Computed values

PBEsol gives ordered TaW0.5Mo0.5As2 (#38) (remark: without LO-TO splitting) a highest phonon wavenumber at q = 0 (without LO–TO splitting) of 287 cm^-1.

r2SCAN gives tetragonal SrMg$_2$InSn (I4mm) a ρλ figure of merit for c-axis transport of 57.57 10⁻¹⁶ Ω m².

EAM (force field) gives Ta2NiAl3 (P63/mmc) (remark: doubtful: it relaxed to a cell whose proportions differ from the given one's by over 8%) a VRH shear modulus G of 33.90 GPa, a Young's modulus E in the Hill approximation of 93.17 GPa, an elastic tensor component C$_{11}$ of 166.8 GPa, an elastic tensor component C$_{12}$ of 96.50 GPa, an elastic tensor component C$_{13}$ of 98.64 GPa and an elastic tensor component C$_{33}$ of 193.5 GPa.

PBEsol+DMFT predicts that orthorhombic W$_2$VB$_4$ (Immm) has a largest persistent d-electron local moment in the paramagnet of 0.130 μB, an instantaneous d-shell moment (maximum over sites) of 1.786 μB and a quasiparticle mass enhancement of 1.101.

PBEsol predicts that trigonal MgZn$_2$S$_3$ (P3m1) (+0.5% isotropic strain within the (0001) plane) (remark: without LO-TO splitting) has a highest phonon wavenumber at q = 0 (without LO–TO splitting) of 377 cm^-1.

PET-OMat-S (machine-learned potential) predicts that ZnYAl4 (P-3m1) has an atomic volume of 19 Å^3/atom.

PET-OMat-S (machine-learned potential) predicts that orthorhombic Sc$_3$NiCu$_2$ (Cmmm) (+1.5% isotropic strain within the (001) plane) has a strain energy per atom of 2.652 meV atom⁻¹ and a direction-averaged in-plane stress σ$_{ip}$ (positive for tension) of 1.737 GPa.

r2SCAN gives trigonal CdZn$_2$O$_3$ (P3m1) (remark: without LO-TO splitting) a highest phonon wavenumber at q = 0 (without LO–TO splitting) of 581 cm^-1.

PBEsol predicts that tetragonal barium lead oxide (I4/mcm) (-1% isotropic strain within the (100) plane) has an atomic volume of 15 Å^3/atom. When unstrained BaPbO3 (C2/m) is measured, the volume is 15.47 Å³/atom (diffraction).

SCAN+rVV10 predicts that rhombohedral Sn$_4$Se$_7$S (R3m) has an excess enthalpy over a mechanical mixture of R$\bar{3}$m SnSe$_2$ and R$\bar{3}$m SnS$_2$ of 3.170 meV atom⁻¹.

HSE06 gives NaBe4P3 (R-3m) a calculated electronic band gap of 1.5 eV.

PBEsol predicts that trigonal NaSnIrH$_6$ (P3m1) (at the lattice parameters of NaPbIrH$_6$) (remark: without LO-TO splitting) has a highest phonon wavenumber at q = 0 (without LO–TO splitting) of 1996 cm^-1.